First-principles data

Co2O2(OH)2·H2O [P1, No. 1] by r2SCAN+rVV10 → calculated band gap 1.58 eV
tetragonal LaOCl [P4/nmm] by r2SCAN+rVV10 → density 5.45 g/cm³, energy above competing phases -224 meV/atom, cohesive energy 6.38 eV/atom; vs experiment: density 5.41 g/cm³
Ge2As4Te3 [P-3m1, No. 164] by r2SCAN+rVV10 → net magnetic moment 0.00 μB/atom
Ti2Fe2NiSi [Ama2, No. 40] by r2SCAN → net magnetic moment 0.40 μB/atom
AsClF6 [P1, No. 1] by rev-vdW-DF2 → density 2.74 g/cm³
Ti3CN [Imm2, No. 44] by r2SCAN → volume 11.8 Å³/atom
K4Co3FeO8 [P1, No. 1] by r2SCAN+U → calculated band gap 1.53 eV
Dy2OS2 [P21/c] by r2SCAN → volume 19.2 Å³/atom; vs experiment: volume 19.29 Å³/atom (diffraction)
Mn5O9 [C2/m], double counting: following, kelvin: 600 by PBEsol+DMFT at 600 K → magnetic ions' share of the states at the poorer edge of that gap 50 %
Pd3As5Br21 [P-1] by r2SCAN+rVV10 → energy above competing phases 23 meV/atom
In2ZrI6 [P21/c] by r2SCAN+rVV10 → formation energy -0.84 eV/atom
NiSi5P4 [I-4, No. 82] by r2SCAN+rVV10 → volume 17.8 Å³/atom